First-principles data

rhombohedral CdHgZn$_3$S$_5$ in No. 160, (11$\bar{2}$0)-oriented surface, 7.8 Å film by hybrid DFT (HSE06) → calculated bandgap 2.72 eV
TiNbO4 in Cmmm, neutral Ti vacancy, 24-atom cell by DFT-LDA (remark: doubtful) → density of states within about 0.4 eV of the Fermi energy 0.000 states/eV per atom
monoclinic Bi$_5$SbTe$_9$ in No. 8, 2D form, 1 layer by DFT-LDA → formation energy from the elements -0.13 eV/atom
MgTaNbO6 in P-421m, (001) surface, 9.2 Å film by DFT (r2SCAN) → electron affinity χ 5.74 eV
monoclinic YIn$_3$O$_6$ in No. 7 by DFT (r2SCAN) → mean In–neighbor distance (6 nearest neighbors) 2.199 Å, mean Y–neighbor distance (6 nearest neighbors) 2.303 Å
monoclinic ScInN$_2$ in No. 6, neutral N self-interstitial, 24-atom cell by DFT (r2SCAN) → maximum host-atom displacement 0.588 Å
hexagonal Na$_3$Bi in No. 194, (0001)-oriented surface, 14.0 Å film by DFT-LDA (remark: doubtful: it includes the strain energy of another functional's geometry) → surface energy γ 0.40 J m-2
CuAu-ordered InGaSb2 in P-4m2, neutral Ga-on-In antisite, 32-atom cell, from the pure elements by PET-OMat-S (machine-learned potential) → ΔE$_f$ -0.06 eV
triclinic Ta$_2$WMoS$_8$ in No. 1, Cl at the S position (site 2 of 8), 1 in 16 by MACE-MPA-0 (machine-learned potential) (remark: doubtful: it includes the strain energy of another functional's geometry) → substitutional energy -0.10 eV
rhombohedral HgZnSeTe in No. 160, (11$\bar{2}$0)-oriented surface, 6.5 Å film by hybrid DFT (HSE06) → ionization potential (IP) 5.75 eV
Zn5S2Te3 in R3m, (11-20) surface, 8.2 Å film by DFT-LDA → ionization potential (IP) 5.51 eV
La2SO6 in C2/c, (001) surface, 7.9 Å film by DFT (PBE) → ionization potential (IP) 4.79 eV
cubic K$_2$PtBr$_6$ in No. 225, (111)-oriented surface, 11.5 Å film by SCAN → ionization potential (IP) 6.54 eV
AlB2-type YB$_2$ in No. 191, (11$\bar{2}$0)-oriented surface, 8.2 Å film by DFT (PBEsol) → density of states within about 0.2 eV of the Fermi energy 0.365 states/eV per atom
CdSb-type ZnAs, (010)-oriented surface, 11.0 Å film by vdW-DF2 → calculated bandgap 0.83 eV; vs expt.: bulk ZnAs (Pbca): band gap 0.9 eV (diffuse reflectance)
trigonal InAlAsSb in No. 156, (11$\bar{2}$0)-oriented surface, 10.8 Å film by hybrid DFT (HSE06) → calculated bandgap 1.57 eV
rhombohedral Ga$_3$AlAs$_4$ in No. 160 by DFT (r2SCAN) (remark: doubtful: it includes the strain energy of another functional's geometry) → formation energy from the elements -0.50 eV/atom
trigonal Ni$_2$SbPS$_6$ in No. 157 by DFT-LDA → net magnetization 0.10 μB/atom
orthorhombic InAl$_2$PAs$_2$ in No. 44, neutral Al vacancy (next to 2 As and 2 P), 30-atom cell by DFT (PBE) (remark: doubtful: the moment doesn't fit the electron count, so bands are partly filled on this k-mesh) → net spin magnetization integrated over the cell 1.181 μ_B, largest local magnetic moment (spin contribution) 0.143 μ_B
wurtzite MgTe in No. 186, (10$\bar{1}$0)-oriented surface, 16.0 Å film by DFT (PBEsol) → electron affinity χ 3.68 eV
LiNO2 in Imm2, no. 44, (010) surface plane, 12.9 Å thick film by HSE06@PBE → electron affinity χ 4.50 eV
monoclinic HfTi$_3$Si$_8$ in No. 5, As at the Si position (next to 2 Si and 4 Ti), 1 in 24 by PET-OMAD-S (machine-learned potential) → substitutional energy 0.54 eV
hexagonal Mg$_3$Cd in No. 194, (10$\bar{1}$1)-oriented surface, 3.7 Å film by DFT-LDA → surface energy γ 0.88 J m-2
WMoS3Se in Pm, sheet, 1 layer by r2SCAN+rVV10 (remark: doubtful) → ionization potential (IP) 6.05 eV